First-principles data

1. ordered Ge0.9Si0.1 (space group Cm), Ge-site Sb (SbGe) (site 4 of 9), 1 in 45: r2SCAN+D3(BJ) calculated largest E_g near the Fermi energy 0.506 eV, calculated electronic gap between occupied and empty levels 0.000 eV
2. GaN6Sc2Y3 (space group Cm): DFT-PBEsol calculated largest E_g near the Fermi energy 0.598 eV, calculated electronic gap between occupied and empty levels 0.598 eV
3. TlSe-type InGaTe2 (space group I4/mcm), Ca substituting for In, 1 in 8: r2SCAN+rVV10 calculated largest E_g near the Fermi energy 0.225 eV, calculated electronic gap between occupied and empty levels 0.000 eV
4. B2O5SrZn (space group C2), neutral Zn interstitial (Zn_i), 27-atom cell: rev-vdW-DF2 calculated largest E_g near the Fermi energy 2.951 eV, calculated electronic gap between occupied and empty levels 2.951 eV
5. F13KSb4 (space group I-4), neutral F monovacancy (VF) (site 4 of 4), 36-atom cell: DD-r2SCANH calculated largest E_g near the Fermi energy 4.657 eV, calculated electronic gap between occupied and empty levels 4.657 eV, total spin moment per cell 1 μB, maximum spin magnetic moment on a single atom 0.161 μB
6. MgMn2O6Sn (space group R3), O-site N (NO) (site 1 of 2), 1 in 24: hybrid DFT (HSE06) (remark: doubtful) calculated largest E_g near the Fermi energy 0.600 eV
7. AsPbRb (space group P6_3mc), Pb-site Au (AuPb), 1 in 8: PBEsol0 (remark: doubtful) calculated largest E_g near the Fermi energy 0.409 eV, total spin moment per cell 0.000 μB, maximum spin magnetic moment on a single atom 0.000 μB
8. monazite-type CaSO4 (space group P21/c), neutral O interstitial, 24-atom cell: r2SCAN+rVV10 calculated largest E_g near the Fermi energy 5.312 eV, calculated electronic gap between occupied and empty levels 5.312 eV
9. Li2ZnGeS4 (space group Pc), Ga substituting for Ge, 1 in 4: DFT-PBEsol calculated largest E_g near the Fermi energy 2.524 eV, calculated electronic gap between occupied and empty levels 0.000 eV; vs measured: undoped Li2ZnGeS4 (β, monoclinic, Pc): band gap 3.49 eV
10. ordered In0.25Ga0.25Al0.5Sb (space group I-4), In-site Si (SiIn), 1 in 5: hybrid DFT (HSE06) calculated largest E_g near the Fermi energy 1.125 eV, calculated electronic gap between occupied and empty levels 0.000 eV
11. AlB3P3As (space group Pm), Te substituting for As, 1 in 8: hybrid DFT (HSE06) calculated largest E_g near the Fermi energy 0.821 eV, calculated electronic gap between occupied and empty levels 0.000 eV
12. ordered Sc0.375In0.375Ga0.25N (space group Pm), In-site Sn (SnIn) (site 3 of 3), 1 in 6: hybrid DFT (HSE06) calculated largest E_g near the Fermi energy 1.997 eV, calculated electronic gap between occupied and empty levels 0.000 eV
13. Ag5O4PTe (space group P4/nmm), Te-site Bi (BiTe), 1 in 4: hybrid DFT (HSE06) calculated largest E_g near the Fermi energy 0.833 eV, calculated electronic gap between occupied and empty levels 0.000 eV
14. fergusonite YNbO4 (space group C2/c), Ni substituting for Nb, 1 in 4: BEEF-vdW calculated largest E_g near the Fermi energy 1.892 eV, calculated electronic gap between occupied and empty levels 0.193 eV; vs measured: undoped YNbO4 (C2/c): optical gap 4.3 eV (luminescence excitation spectrum)
15. ZrGeSiN4 (space group I212121), neutral N vacancy (4-fold site), 28-atom cell: HISS (remark: doubtful) calculated largest E_g near the Fermi energy 1.154 eV
16. S3Se4Zn7 (space group R3m), Se-site P (PSe) (site 2 of 4), 1 in 12: sX-LDA (remark: doubtful: a missing or small moment may come from starting with too little spin, or none) calculated largest E_g near the Fermi energy 2.089 eV, total spin moment per cell 0.000 μB, maximum spin magnetic moment on a single atom 0.000 μB
17. SrLu2O4 (space group Cmcm), Ca substituting for Sr, 1 in 4: hybrid DFT (HSE06) calculated largest E_g near the Fermi energy 4.747 eV, calculated electronic gap between occupied and empty levels 4.747 eV
18. C2MgO6Sn (space group R-3), C-site Ge (GeC), 1 in 14: B1WC calculated largest E_g near the Fermi energy 4.742 eV, calculated electronic gap between occupied and empty levels 4.742 eV
19. trigonal silver fulminate (AgCNO) (space group R-3), C-site Ge (GeC), 1 in 6: hybrid DFT (HSE06) (remark: doubtful: the cell isn't fully relaxed) calculated largest E_g near the Fermi energy 2.907 eV, calculated electronic gap between occupied and empty levels 2.907 eV
20. quadruple perovskite CaCu3Mn4O12 (space group Im-3), Sb substituting for Mn, 1 in 8: hybrid DFT (HSE06) (remark: doubtful) calculated largest E_g near the Fermi energy 0.969 eV, calculated electronic gap between occupied and empty levels 0.000 eV, total spin moment per cell 16 μB, maximum spin magnetic moment on a single atom 3.169 μB
21. ordered Mg1.5Cd0.5SnO4 (space group Imm2): B3PW91 calculated largest E_g near the Fermi energy 4.023 eV, calculated electronic gap between occupied and empty levels 4.023 eV
22. cadmium orthostannate (Cd2SnO4) (space group Pbam), O-site P (PO) (5-fold site), 1 in 16: DFT (r2SCAN) calculated largest E_g near the Fermi energy 0.303 eV
23. InN3ScY (space group P2/m), neutral In-on-Y antisite (InY), 24-atom cell: hybrid DFT (HSE06) calculated largest E_g near the Fermi energy 2.487 eV, calculated electronic gap between occupied and empty levels 2.487 eV
24. P6Pt4Sr (space group C2/c), P-site Si (SiP) (site 3 of 3), 1 in 24: hybrid DFT (HSE06) calculated largest E_g near the Fermi energy 0.591 eV, calculated electronic gap between occupied and empty levels 0.000 eV
25. ordered In0.5Ga0.5P (space group P-4m2): hybrid DFT (HSE06) calculated largest E_g near the Fermi energy 1.811 eV, calculated electronic gap between occupied and empty levels 1.811 eV; vs measured: In0.5Ga0.5P (alloy, F-43m): band gap 1.9 eV (298 K, direct, random alloy (disordered Ga/In))
26. InGaB2As4 (space group P1), Ge substituting for Ga, 1 in 4: hybrid DFT (HSE06) calculated largest E_g near the Fermi energy 0.236 eV, calculated electronic gap between occupied and empty levels 0.000 eV
27. ordered In0.75Al0.25P (space group I-42m): DD-r2SCANH calculated largest E_g near the Fermi energy 2.221 eV, calculated electronic gap between occupied and empty levels 2.221 eV; vs measured: In0.75Al0.25P (alloy, P63mc): band gap 2.05 eV (nanostructure, 300 K, cathodoluminescence)
28. CdIn2O4 (space group I41/amd), Cr substituting for Cd, 1 in 4: HISS (remark: doubtful) calculated largest E_g near the Fermi energy 1.883 eV
29. AgAlSiS4 (space group I-4), Ga substituting for Al, 1 in 5: DFT-PBEsol calculated largest E_g near the Fermi energy 2.629 eV, calculated electronic gap between occupied and empty levels 2.629 eV
30. lithium niobate-type magnesium metatitanate, Ti-site Ca (CaTi), 1 in 8: r2SCANh calculated largest E_g near the Fermi energy 2.607 eV, calculated electronic gap between occupied and empty levels 1.593 eV, total spin moment per cell 2 μB, maximum spin magnetic moment on a single atom 0.625 μB; vs measured: undoped MgTiO3 (R-3): band gap 3.7 eV (298 K)
31. FH2K3 (space group Immm): DFT (r2SCAN) calculated largest E_g near the Fermi energy 4.216 eV, calculated electronic gap between occupied and empty levels 4.216 eV
32. S5SeTeZn7 (space group R3m), neutral Se-on-S antisite (SeS) (site 1 of 5), 42-atom cell: hybrid DFT (HSE06) calculated largest E_g near the Fermi energy 1.246 eV, calculated electronic gap between occupied and empty levels 1.246 eV